| formula | space group | case | theory | result | expt. |
|---|---|---|---|---|---|
| hexagonal MnAs | - | - | HSE | formation enthalpy -0.41 eV/atom | formation enthalpy = -57 kJ/mol (hexagonal, 298 K) |
| Ti2AlC MAX phase | P63/mmc | - | revPBE | net spin moment 0.00 Bohr magnetons per atom | - |
| shandite-type Co3Sn2S2 | - | - | vdW-DF3-opt2 | formation enthalpy -0.41 eV/atom | - |
| NaCl-type NdN | - | - | MS2 | lattice parameter along the a axis 5.118 angstrom | a = 5.141 Å |
| Na2ZnSn2S6 | Fdd2 | - | vdW-DF3-opt2 | calculated E_gap 1.60 eV | band gap = 2.71 eV (orthorhombic) |
| cubic LiI | Fm-3m | structure relaxed with r2SCAN+rVV10 | HSE06, changed by as much as spin-orbit coupling changes the semilocal one | calculated E_gap 4.97 eV | optical gap = 5.94 eV (lowest exciton peak) |
| monoclinic K3Nb2AsSe11 | Cc | - | MS2 | cell volume per atom 28.6 Å3/atom | volume = 27.76 Å³/atom (diffraction) |
| spessartine (Mn3Al2Si3O12) | - | - | rVV10 | calculated direct band gap 2.33 eV | - |
| Mn3O4 | I41/amd | - | r2SCAN0 | isotropic shear modulus 56.0 GPa; E_iso 150 GPa; isotropic Poisson ratio ν 0.339; single-crystal elastic constant C11 304 GPa; single-crystal elastic constant C12 87.1 GPa; single-crystal elastic constant C13 115 GPa | - |
| nickelphosphide (Ni3P) | - | - | GGA-PBEsol | cell volume per atom 10.6 Å3/atom | volume = 10.98 Å³/atom (diffraction) |
| skutterudite CeRu4Sb12 | - | - | rVV10 | spin moment at the Ce site 0.00 μB | - |
| hydrophilite (CaCl2) | - | - | MS2 | lattice parameter along the a axis 6.273 angstrom; cell parameter along the b axis 6.481 angstrom; unit-cell edge length c 4.167 angstrom | a = 6.24, c = 4.2 Å (on the paper's own axes) |
| hedenbergite (CaFeSi2O6) | - | - | r2SCAN+U | single-crystal elastic constant C33 264 GPa; single-crystal elastic constant C44 67.8 GPa; single-crystal elastic constant C66 25.9 GPa | - |
| rock-salt LaTe | Fm-3m | - | revPBE | isotropic shear modulus 20.4 GPa; E_iso 54.2 GPa; isotropic Poisson ratio ν 0.325; single-crystal elastic constant C11 129 GPa; single-crystal elastic constant C12 13.2 GPa; single-crystal elastic constant C13 13.2 GPa | - |
| TmNi2B2C | I4/mmm | - | MS2 | formation enthalpy -0.45 eV/atom | - |
| NZP-type RbTi2(PO4)3 | - | - | optB88-vdW | lattice parameter along the a axis 8.360 angstrom; unit-cell edge length c 23.803 angstrom | a = 8.35, c = 23.43 Å (rhombohedral) |